First-principles data

1. TiZrGe2Si2 in F222: r2SCAN electron-phonon coupling constant λ 0.389, electrons' mean free path at 300 K 9.165 nm
2. magnesium iridium gallium germanide Mg3IrGa3Ge2 in P-62m: MACE-MPA-0 (machine-learned potential) shear modulus (Hill average) 23.03 GPa, Young's modulus (Hill average) 62.17 GPa, elastic constant C11 91.92 GPa, elastic constant C12 52.58 GPa, elastic constant C13 59.36 GPa, elastic constant C33 95.00 GPa
3. Rh-Pt-Sn compound RhPt2Sn2 in P-3m1: HSE06 computed band gap 0.00 eV
4. HfNb2CN2 in I4mm: r2SCAN lattice constant a 3.151 Å, lattice constant c 13.65 Å, density 9.906 g/cm³, mean distance to the nearest neighbour 2.198 Å
5. SrSn2 in I41/amd: r2SCAN energy of formation -0.49 eV per atom
6. Sc-Al-Hg compound Sc2AlHg in Fm-3m: LDA elastic constant C44 70.98 GPa, Poisson's ratio (Hill average) 0.349
7. Y2SiSe in P4/mmm: MS-B86bl density of states within about 0.2 eV of the Fermi level 0.189 states/eV per atom, mean Fermi velocity 5.596 10⁵ m/s
8. hexagonal chromium disilicide, [11-20] axis strained by +4.5%, remaining dimensions unchanged: HSE06 computed smallest direct gap 1.499 eV, energy relative to the unstrained cell 29.67 meV/atom, uniaxial stress, positive in tension 17.41 GPa [measured: unstrained CrSi2 (P6222): smallest direct gap 0.67 eV (optical absorption)]
9. HgCdSTe in R3m: PET-MAD-S 1.6 (machine-learned potential) bulk modulus 43 GPa
10. lanthanum yttrium carbide LaYC4 in Cmmm: HSEsol density of states within about 0.2 eV of the Fermi level 0.244 states/eV per atom
11. CsCl-type IrAl, [001] axis strained uniaxially by -1.5%: revTPSS volume 13.3 Å³ per atom
12. orthorhombic silver aluminum oxide, shear strain of +3.6% between the [001] and [010] directions: r2SCAN energy relative to the unstrained cell 1.935 meV/atom, shear stress 1.359 GPa
13. tungsten telluride W3Te in Pm-3n: PET-OMAD-S (machine-learned potential) lowest optical phonon at the zone centre (negative if imaginary) 28.34 cm⁻¹
14. hafnium tin platinum selenide Hf2SnPtSe8 in P3m1: LDA (remark: doubtful: it includes the strain energy of another functional's geometry) energy of formation -0.84 eV per atom
15. Fe-Pt compound FePt3 in I4/mmm: SevenNet-l3i5 (machine-learned potential) volume 14.7 Å³ per atom [measured: FePt3 (Pm-3m): volume 14.42 Å³/atom (diffraction)]
16. half-Heusler TiNiGe: LDA energy of formation -0.79 eV per atom
17. chalcostibite copper antimony disulfide, ε_biax = -2.4% in the (001) plane: PET-OMat-S+D3(BJ) (machine-learned potential) volume 19.5 Å³ per atom [measured: unstrained CuSbS2 (Pnma): volume 20.69 Å³/atom (diffraction)]
18. V-Mn compound V2Mn in I4/mmm: r2SCAN density 7.155 g/cm³, mean distance to the nearest neighbour 2.474 Å, lattice constant a 2.875 Å, lattice constant c 8.809 Å, mean distance from the V site to its 14 nearest neighbours 2.680 Å
19. LaHf2NbO8 in I-4: MVS computed band gap 4.21 eV
20. Sn3S5Se in Cm: r2SCAN+D3(BJ) (remark: without LO-TO splitting) top optical phonon 336 cm⁻¹
21. Y-Rh-Zn compound Y3RhZn2 in P4/mmm: MACE-MPA-0 (machine-learned potential) lowest optical phonon at the zone centre (negative if imaginary) 59.20 cm⁻¹
22. Ti-Ir-Rh-Pt compound TiIrRhPt in Pmmm, [100] axis strained uniaxially by +1.5%: PBEsol lowest optical phonon at the zone centre (negative if imaginary) 126.5 cm⁻¹
23. Mg-Sc-Ru-Cu compound MgScRuCu in F-43m: r2SCAN electron-phonon coupling constant λ 0.111, electrons' mean free path at 300 K 20.73 nm
24. BaSrAs2 in P-6m2, on the lattice of BaCaAs2: HSE06 computed band gap 0.58 eV